DFT results

## BiHgIO2 (space group Pnma, orthorhombic)
r2SCAN+rVV10 results
cell volume per atom: 24.6 Å³ per atom

## rubidium tetraselenotungstate (space group Pnma, orthorhombic)
r2SCAN+rVV10 results
cell volume per atom: 33.0 Å³ per atom

## BeMnO2 (space group Pna2_1, orthorhombic)
r²SCAN results
cell volume per atom: 9.4 Å³ per atom

## NbNiSe3 (space group P2_1/m, monoclinic)
r2SCAN+rVV10 results
cell volume per atom: 20.8 Å³ per atom

## AlCaInTe4 (space group I-4, tetragonal)
HSEsol results
cell volume per atom: 35.1 Å³ per atom

## O4SbTa (space group Pnna, orthorhombic)
r²SCAN results
cell volume per atom: 13.7 Å³ per atom
observed: volume 13.37 Å³/atom (diffraction)

## ferric niobate (space group I-4m2, tetragonal)
r2SCAN+rVV10 results
cell volume per atom: 12.2 Å³ per atom
observed: FeNbO4 (P2/c): volume 10.82 Å³/atom (diffraction)

## CoS8Zr4 (space group Pm, monoclinic)
r²SCAN results
cell volume per atom: 21.3 Å³ per atom